{"compound": "tetragonal Bi2O2Se (bismuth oxyselenide)", "space_group": "I4/mmm, No. 139", "method": "r2SCAN+rVV10", "εs": 237.0, "measured": "static permittivity = 150 (along c)"}
{"compound": "orthoferrite TbFeO3", "method": "PBE+D3", "εs": 49.7, "measured": "static permittivity = 20.5 (orthorhombic perovskite, single crystal, along a, 300 K, infrared reflectivity fit)"}
{"compound": "cubic strontium chloride", "method": "B3LYP", "εs": 8.2, "measured": "static permittivity = 9.19 (298 K)"}
{"compound": "scheelite-type CaMoO4", "space_group": "I41/a", "method": "PBE+U", "εs": 12.4, "measured": "static permittivity = 10.79"}